Computed values

the learned potential PET-MAD, at its own relaxed structure and not DFT's run on K2CuSi2O6 (space group I-42m, no. 121) finished: V_0 (MLIP-relaxed structure) = 14.00 Å^3/atom, MLIP formation energy (MLIP-relaxed structures) = -2.336 eV atom⁻¹, MLIP energy above competing phases (MLIP-relaxed structures) = 45 meV per atom
r2SCAN run on CoNiAl2 (space group Fm-3m, no. 225) finished: maximum magnetic moment on an individual atom = 1.07 μ_B, magnetization = 0.30 T, Fermi-level spin polarization magnitude = 43 %, E(lowest non-FM order) − E(FM) = 43 meV per magnetic atom
r2SCAN+rVV10 run on ZnGe5As2 (space group P2, no. 3) finished: relative mass taken up as O2 in the first step = 22.1 %
r2SCAN+U run on Na3Fe6O10 (space group C2/c, no. 15) finished: mean atomic volume = 10.8 Å^3/atom
r2SCAN+rVV10 run on Si2O3Cl2 (space group P321) finished: theoretical difference between the minimum direct gap and the fundamental band gap of the freestanding monolayer = 0.00 eV, depth of the highest occupied state below the vacuum level in an isolated layer = 8.48 eV, vacuum level offset ΔE_vac between the two sides of an isolated layer = 0.00 eV, theoretical band gap shift of the free-standing single layer relative to the bulk = 0.45 eV, areal magnetization of an isolated monolayer = 0 μB per nm²
PBE run on KInTe2 (space group I-42d, no. 122) finished: mean atomic volume = 42.8 Å^3/atom [observed: KInTe2 (I4/mcm): volume 33.78 Å³/atom (296 K, diffraction)]
r2SCAN run on Li2Ag4S3 (space group I-42m, no. 121) finished: total magnetic moment per atom = 0.00 Bohr magnetons per atom
HSE06 run on NaSnCl3 (space group R3m, no. 160) finished: theoretical band gap = 5.03 eV